Benchmark for rock-salt RbI

Density: calculated: HSEsol 3.62 g/cm³; r2SCAN 3.476 g/cm³; r2SCAN+rVV10 3.62 g/cm³; PBE 3.354 g/cm³; rev-vdW-DF2 3.6 g/cm³; HSE06 3.41 g/cm³; PBEsol 3.626 g/cm³ | measured: 3.55 g/cm³ (NaCl type)
Transverse speed of sound: calculated: LDA 1.263 km/s; rVV10 1.26 km/s; BLYP 1.2 km/s; LAK 1.32 km/s; rSCAN 1.263 km/s; vdW-DF2 1.29 km/s; r2SCAN+D3 1.28 km/s; r2SCAN 1.26 km/s; RPBE 1.16 km/s; optB88-vdW 1.26 km/s; PBE 1.2 km/s; PBEsol 1.206 km/s; rev-vdW-DF2 1.26 km/s; PET-OMAD-S (machine-learned potential) 1.169 km/s | measured: 1.198 km/s (298 K); 1.179 km/s (NaCl structure, polycrystal, derived from elastic constants and density, VRH average); 1.2 km/s (at 298 K)
Young's modulus: calculated: LDA 16.52 GPa; RPBE 10.3 GPa; r2SCAN0 14.3 GPa; PBEsol 13.68 GPa; MS2 13.9 GPa; HSE06 13 GPa; PBE 12.39 GPa; BLYP 11.4 GPa; vdW-DF2 14.4 GPa; r2SCAN 14.19 GPa; PBE+D3 13.7 GPa; PBE0 13 GPa; BEEF-vdW 13.3 GPa; rVV10 15.1 GPa | measured: 13 GPa (polycrystal, 298 K); 13.04 GPa (NaCl structure, polycrystal, 298 K, Voigt-Reuss-Hill average of single-crystal constants, from single-crystal elastic constants)
TO phonon: calculated: LDA 85.4 cm⁻¹; rVV10 82.8 cm⁻¹; PBEsol 73.5 cm⁻¹; r2SCAN 74.8 cm⁻¹; PBE 64.8 cm⁻¹; HSE06+D3 84.7 cm⁻¹; r2SCAN0 74.9 cm⁻¹; optB88-vdW 81.1 cm⁻¹; PET-OMAD, harmonic, on a structure that the potential relaxed and DFT didn't 68.6 cm⁻¹; LAK 82.3 cm⁻¹; HSE06 67.3 cm⁻¹; PBE0 67.5 cm⁻¹; PET-OMat, harmonic, on a structure that the potential relaxed and DFT didn't 64.3 cm⁻¹; HSEsol 74.3 cm⁻¹ | measured: 77 cm⁻¹
Formation energy: calculated: PBE -1.518 eV/atom; MS2 -1.578 eV/atom; PBE+D3(BJ) -1.823 eV/atom; PBE0 -1.668 eV/atom; LAK -1.857 eV/atom; PBEsol -1.483 eV/atom; HSE06 -1.649 eV/atom; r2SCAN -1.728 eV/atom; HSE06+D3 -1.686 eV/atom; vdW-DF-cx -1.53 eV/atom; HSE06, corrected for spin-orbit coupling -1.635 eV/atom; PET-OMat (a learned potential that was trained on PBE), at its own relaxed structure and not DFT's -1.514 eV/atom; HSEsol -1.634 eV/atom; LDA -1.5 eV/atom | measured: -328 kJ/mol, or -1.7 eV/atom (formation enthalpy, 298 K); -334 kJ/mol, or -1.73 eV/atom (formation enthalpy, cubic, 298 K); -81.04 kcal/mol, or -1.757 eV/atom (formation enthalpy, 298 K); -79 kcal/mol, or -1.71 eV/atom (formation enthalpy, 298 K)
C11: calculated: BLYP 17.6 GPa; LDA 37.7 GPa; HSE06 23.2 GPa; AM05 20.4 GPa; optB88-vdW 32.9 GPa; PBE0 23.2 GPa; rVV10 34.3 GPa; PBE 21.8 GPa; r2SCAN 27.6 GPa; BEEF-vdW 23.8 GPa; vdW-DF3-opt2 33.1 GPa; PBEsol 27.36 GPa; r2SCAN+D4 29.7 GPa; r2SCANh 27.3 GPa | measured: 25.73 GPa (300 K); 25.56 GPa (cubic, single crystal, 300 K); 25.83 GPa (NaCl structure, single crystal, 298 K, adiabatic, ultrasonic); 25.8 GPa (on a single crystal)
C44: calculated: PBEsol 2.78 GPa; LDA 2.65 GPa; B3LYP 3.3 GPa; LAK 3 GPa; r2SCAN+rVV10 2.7 GPa; BLYP 3.3 GPa; r2SCAN 2.98 GPa; RPBE 3.2 GPa; HSE06 3.1 GPa; r2SCANh 3 GPa; PBE 3.01 GPa; rSCAN 3.08 GPa; PBE0 3.1 GPa; revPBE 3.1 GPa | measured: 2.8 GPa (295 K); 2.78 GPa (cubic, single crystal, 300 K); 2.81 GPa (single crystal, 240 K)
Poisson's ratio: calculated: PBEsol 0.294; BEEF-vdW 0.273; vdW-DF-cx 0.284; HSE06 0.28; rVV10 0.309; vdW-DF3-opt2 0.296; PBE0 0.279; r2SCAN 0.286; HSE06+D3 0.306; PBE 0.28; PBE+D3 0.298; LDA 0.314; optB86b-vdW 0.297; r2SCAN0 0.285 | measured: 0.31 (polycrystal, 298 K); 0.298 (rock salt, 300 K, Hill average of measured single-crystal constants, ultrasonic pulse)
Longitudinal speed of sound: calculated: LDA 2.425 km/s; rVV10 2.4 km/s; revPBE 2.03 km/s; PBE 2.172 km/s; vdW-DF3-opt2 2.35 km/s; r2SCAN+D4 2.34 km/s; optB88-vdW 2.37 km/s; r2SCAN+D3 2.36 km/s; PBE+D3 2.26 km/s; r2SCAN 2.3 km/s; PBEsol 2.233 km/s; revTPSS 2.13 km/s; LAK 2.48 km/s; PET-OMAD-S (machine-learned potential) 2.202 km/s | measured: 2.245 km/s (298 K); 2.25 km/s (at 298 K); 2.24 km/s (B1, polycrystal)
C12: calculated: LAK 3.3 GPa; revPBE 3.1 GPa; LDA 3.18 GPa; B3LYP 3.2 GPa; r2SCAN 2.74 GPa; rev-vdW-DF2 2.1 GPa; PBE+D3 2.3 GPa; vdW-DF2 2.6 GPa; PBE 3.2 GPa; HSE06 3.2 GPa; BEEF-vdW 2.8 GPa; PBEsol 2.92 GPa; PBE0 3.1 GPa; RPBE 3.2 GPa | measured: 3.82 GPa (cubic, single crystal, 300 K)